crystal & space group & system & functional & remark & result & lab value \\
\hline
ScAuGaAl$_4$ & P4/mmm & - & hybrid DFT (HSE06) & - & lowest optical phonon at the zone centre (negative if imaginary) 84.27 cm⁻¹ & - \\
NiAlSb & F-43m & - & DFT-LDA & without LO-TO splitting & top optical phonon 248 cm⁻¹ & - \\
ScInC & R-3m & at the lattice parameters of ScInO & hybrid DFT (HSE06) & - & density of states within about 0.2 eV of the Fermi level 0.393 states/eV per atom & - \\
HfZr2C & C2/c & - & DFT (r2SCAN) & - & mean distance from Zr to its 2 nearest neighbours 2.290 Å; mean distance from Hf to its 2 nearest neighbours 2.261 Å & - \\
Cu$_2$Al$_3$ & I4/mmm & - & DFT (r2SCAN) & - & volume 13.8 Å³ per atom & - \\
Ti7MnGe4 & C2/m & - & PET-OMAD-S (machine-learned potential) & - & lowest optical phonon at the zone centre (negative if imaginary) -27.27 cm⁻¹ & - \\
ScIn$_4$N$_5$ & I-4m2 & - & DFT (r2SCAN) & - & mean electron mass 0.11 electron masses & - \\
LiNi & R-3m & - & PET-OMat-S (machine-learned potential) & - & volume 12.7 Å³ per atom & - \\
AgIn$_4$AlTe$_8$ & P-42m & - & DFT (PBEsol) & - & bulk modulus 27 GPa & - \\
Ba$_3$LaO$_4$ & C2/m & biaxial ε$_∥$ = -3%, (001) plane & SevenNet-0 (machine-learned potential) & - & energy relative to the unstrained cell 12.54 meV/atom; mean in-plane stress, positive in tension -3.159 GPa & - \\
CdPbP$_2$ & I-42d & at the lattice parameters of CdGeP$_2$ & DFT (r2SCAN) & - & mean distance to the nearest neighbour 2.431 Å; mean distance from the Pb site to its 4 nearest neighbours 2.476 Å & - \\
AlNbO$_4$ & I4$_1$md & - & MACE-MPA-0 (machine-learned potential) & - & volume 10.7 Å³ per atom & - \\
RbLiCdSe$_2$ & I-4m2 & - & DFT (r2SCAN) & - & energy of formation -1.22 eV per atom & - \\
Si6GeC5 & P31m & +4.5% shear strain between [1-100] and [0001] & hybrid DFT (HSE06) & - & theoretical smallest direct gap 2.161 eV; energy relative to the unstrained cell 9.386 meV/atom; shear stress 5.702 GPa & - \\
Pb$_3$CdSn$_2$S$_6$ & C2/m & - & HISS+SOC & - & theoretical band gap 0.53 eV & - \\
CdHg$_2$S$_3$ & Imm2 & - & DFT (r2SCAN) & - & density 6.537 g/cm³; mean distance to the nearest neighbour 2.551 Å; lattice constant a 4.185 Å; lattice constant b 12.54 Å; lattice constant c 5.903 Å; mean distance from the Cd site to its 4 nearest neighbours 2.545 Å & - \\
NiPtPb$_2$ & P-3m1 & - & DFT (r2SCAN) & - & density of states within about 0.2 eV of the Fermi level 0.457 states/eV per atom; mean Fermi velocity 8.370 10⁵ m/s & - \\
Pd$_4$AuSn & C2/m & +0.75% [001] uniaxial strain & hybrid DFT (HSE06) & - & density of states within about 0.2 eV of the Fermi level 0.292 states/eV per atom; energy relative to the unstrained cell 0.201 meV/atom; uniaxial stress, positive in tension 0.560 GPa & - \\
MgCdZn$_2$TeS$_3$ & Cm & - & GW (G0W0@r2SCAN) & - & theoretical band gap 2.49 eV & - \\
K$_2$ZrTeO$_6$ & Fm-3m & - & DFT (r2SCAN) & - & energy of formation -2.27 eV per atom & - \\
Sc$_3$PdNi$_2$ & P4/mmm & - & rev-vdW-DF2 & - & density of states within about 0.2 eV of the Fermi level 0.625 states/eV per atom & - \\
La$_2$AsTe & R-3m & (11-20) plane strained biaxially by +1%, remaining dimensions unchanged & r2SCAN+SOC & - & density of states within about 0.2 eV of the Fermi level 0.451 states/eV per atom; mean Fermi velocity 5.247 10⁵ m/s; energy relative to the unstrained cell 2.851 meV/atom; mean in-plane stress, positive in tension 1.404 GPa & - \\
m-HfO$_2$ & - & biaxial ε$_∥$ = -2%, (010) plane & hybrid DFT (HSE06) & - & theoretical smallest direct gap 5.893 eV & unstrained HfO2 (monoclinic, P21/c): smallest direct gap 5.61 eV (powder, 300 K, diffuse reflectance) \\
half-Heusler ZrRhSb & - & - & DFT (PBEsol) & without LO-TO splitting & top optical phonon 211 cm⁻¹ & - \\